{"compound": "orthorhombic B1 Ga4 Sb5", "space_group": "Imm2, orthorhombic", "method": "DFT-PBEsol", "volume [Å3/atom]": 26.1}
{"compound": "monoclinic Br1 Cl2 O1 Ta1", "space_group": "C2/m, monoclinic", "method": "r²SCAN+D3(BJ)", "cell length a [Å]": 13.10, "b lattice parameter [Å]": 3.802, "cell length c [Å]": 11.34, "calculated density [g/cm3]": 4.785, "avg. NN distance rNN [Å]": 2.215, "interaxial angle β in the conventional cell [deg]": 121.3}
{"compound": "tetragonal Au1 In4 Pd1", "space_group": "P4/mmm, tetragonal", "method": "DFT-PBEsol", "ρ(300 K) [uOhm cm]": 6.8}
{"compound": "trigonal Cu1 In3 Ni1", "space_group": "P3m1, trigonal", "method": "DFT-HSE06", "density of states within about 0.2 eV of the Fermi energy [states/eV per atom]": 0.176}
{"compound": "beta-cristobalite-type GeO2", "space_group": "I-42d", "measured": "GeO2 (P42/mnm): volume 9.23 Å³/atom (diffraction)", "method": "DFT-PBEsol", "volume [Å3/atom]": 16.1}
{"compound": "tetragonal At2 Cl2 Cs2 Pb1", "space_group": "I4/mmm, tetragonal", "system": "at a pressure of 1.5 GPa", "method": "rev-vdW-DF2", "volume [Å3/atom]": 41.0}
{"compound": "hexagonal S2 Te2 Ti1 W1", "space_group": "P-6m2, hexagonal", "system": "uniaxial strain ∥ [11-20]: -2%", "method": "HSEsol", "largest on-site spin moment [μB]": 0.093}
{"compound": "tetragonal Hf3 Mo1 Ru2", "space_group": "P4/mmm, tetragonal", "method": "DFT-HSE06", "bulk modulus B [GPa]": 197}
{"compound": "cubic As1 K1 Sr1", "space_group": "F-43m, cubic", "system": "lattice fixed to that of KSrP", "method": "GW (G0W0 from HSE06)", "calculated band gap Eg [eV]": 2.32}
{"compound": "tetragonal Co3 Ga4 Mn1", "space_group": "P4/mmm, tetragonal", "method": "rVV10", "formation energy from the elements [eV per atom]": -0.18}
{"compound": "cubic In1 Nb6 Sn1", "space_group": "Pm-3, cubic", "system": "+2% strain along [001], no Poisson relaxation", "method": "DFT-HSE06", "density of states within about 0.2 eV of the Fermi energy [states/eV per atom]": 1.075}
{"compound": "hexagonal Sc1 Zr3", "space_group": "P-6m2, hexagonal", "system": "lattice fixed to that of YZr3", "method": "DFT-PBEsol", "ρ(300 K) [uOhm cm]": 87.1}
{"compound": "rhombohedral As2 Ga3 In1 Sb2", "space_group": "R3m, rhombohedral", "method": "PET-OMat-S (machine-learned potential)", "elastic constant C44 [GPa]": 12.07, "Poisson's ratio from the Hill-averaged bulk and shear moduli": 0.321, "theoretical Vickers hardness (Hv, empirical model) [GPa]": 2.840, "aggregate compressional wave velocity VP [km s⁻¹]": 3.689, "polycrystalline transverse sound velocity [km s⁻¹]": 1.896, "Debye temperature from elastic constants [K]": 207.1}
{"compound": "rhombohedral C2 Si1 Ti1", "space_group": "R3m, rhombohedral", "system": "uniaxial strain ∥ [0001]: -0.5%", "method": "WC", "elastic strain energy [meV atom⁻¹]": 0.303, "σ (uniaxial, tension positive) [GPa]": -1.648}
{"compound": "Rb2ZnSnTe4", "space_group": "I-42m", "method": "DFT-r2SCAN", "harmonic average of the effective mass of holes over crystal directions [mₑ]": 0.710}
{"compound": "trigonal Mg1 O6 Se1 Sn1", "space_group": "P312, trigonal", "method": "DFT-PBEsol", "remark": "without LO-TO splitting", "top zone-centre optical mode [cm-1]": 651}